Simulation summary

At the rMS-RPBEl level, GaCuRhTi (F-43m, cubic) (under biaxial strain of -2.4% in the (111) plane) shows a volume of 13.6 Å³ per atom. At the DFT (PBEsol) level, GaLaF6 (R-3, rhombohedral) shows an elastic constant C33 of 35.27 GPa, an elastic constant C44 of 16.74 GPa, a Poisson's ratio (Hill average) of -0.201, a longitudinal speed of sound in a polycrystal of 2.490 km/s, a transverse speed of sound in a polycrystal of 1.902 km/s and an elastic Debye temperature of 231.4 K. According to r2SCAN+SOC, Ga2Al2As2PSb (P2) has a formation energy of -0.45 eV per atom. At the rVV10 level, Sn3GaSr (I4mm, tetragonal) (remark: doubtful: it includes the strain energy of another functional's geometry) shows a formation energy of -0.24 eV per atom. According to DFT (PBEsol), Co3CaB (Pm-3m, cubic) has a volume of 12.0 Å³ per atom. At the AM05 level, HfGeTe (P4/nmm, tetragonal) shows a volume of 20.9 Å³ per atom. As measured, it has a volume of 21.22 Å³/atom (diffraction). According to OFR2, ordered Mg0.5Hg0.5Te (Pmn21, orthorhombic) (1 GPa) has a calculated smallest direct gap of 0.885 eV. At the TASK level, CsTaO3 (R-3) shows a hole mass (harmonic mean over directions) of 1.899 m_e. According to MS0, SnGe (R-3m) (at 1 GPa) has a density of states within about 0.2 eV of the Fermi level of 0.150 states/eV per atom and a mean Fermi velocity of 5.277 10⁵ m/s. According to MACE-MPA-0 (machine-learned potential), ordered Ba0.5Sr0.5SeO3 (R-3, rhombohedral) (+0.5% [1-100] uniaxial strain) has an energy relative to the unstrained cell of 0.079 meV/atom and a uniaxial stress, positive in tension of 0.275 GPa. According to DFT (PBEsol), Al2MgSe4 (P-42m, tetragonal) has an elastic constant C33 of 53.02 GPa, an elastic constant C44 of 22.32 GPa, a Poisson's ratio (Hill average) of 0.298, a longitudinal speed of sound in a polycrystal of 4.207 km/s, a transverse speed of sound in a polycrystal of 2.257 km/s and an elastic Debye temperature of 257.3 K. According to DFT (LDA), Zr3HfN (Pm-3m, cubic) has a bulk modulus of 156 GPa.